Calculated properties

1. AlB7N8 (space group Cm): HSE06@PBE calculated band gap E_g 3.32 eV
2. Ag2InGaSe4 (space group #82): HSE06@PBE calculated band gap E_g 1.04 eV [observed: AgGa0.5In0.5Se2 (alloy, I-42d): band gap 1.4 eV (optical transmission edge)]